First-principles data

Cs₃RbBr₄ (No. 65), +3% uniaxial strain along [001]
functional: DFT-HSE06
computed lowest direct bandgap: 5.390 eV

MgAg₂SiS₄ (No. 121), at 1 GPa
functional: RS-DDH+SOC
computed lowest direct bandgap: 3.018 eV

TlAgSe (No. 129)
functional: DFT-HSE06
computed lowest direct bandgap: 1.432 eV

AgHg2GaS4 (I-42m), -1% biaxial strain in the (001) plane
functional: mTASK
computed lowest direct bandgap: 1.213 eV

BaSrHgP2 (Cmc21)
functional: GLLB-SC
computed lowest direct bandgap: 1.162 eV

SnPbSeTe (No. 25)
functional: DFT-r2SCAN
remark: doubtful: the gap is so narrow that the bands may be crossed or inverted
computed lowest direct bandgap: 0.097 eV

K2Li2TiSe4 (C222), +1.5% shear strain between [100] and [001]
functional: B3LYP
computed lowest direct bandgap: 3.076 eV

ScGaO₃ (No. 148)
functional: DFT-PBEsol
computed lowest direct bandgap: 4.402 eV

Ag2CuAsTe4 (I-4), +2% biaxial strain in the (110) plane, other dimensions held
functional: HISS
remark: doubtful
computed lowest direct bandgap: 0.561 eV

Mg₂CdO₃ (No. 164), +1.6% biaxial strain in the (10-10) plane
functional: revM11
computed lowest direct bandgap: 9.431 eV

CaGa₂S₃Se (No. 1)
functional: DFT-HSE06
computed lowest direct bandgap: 3.945 eV
directionally averaged hole effective mass (harmonic mean): 0.945 m0
Hill shear modulus: 13.69 GPa
aggregate Young's modulus Y (VRH): 35.23 GPa
ν_VRH: 0.287
polycrystalline longitudinal sound velocity: 3.683 km s⁻¹

In3GaAs4 (P-4m2)
functional: HISS
computed lowest direct bandgap: 0.799 eV
lab value: In0.75Ga0.25As (alloy, F-43m): band gap = 0.57 eV (12 K, band-to-band photoluminescence peak)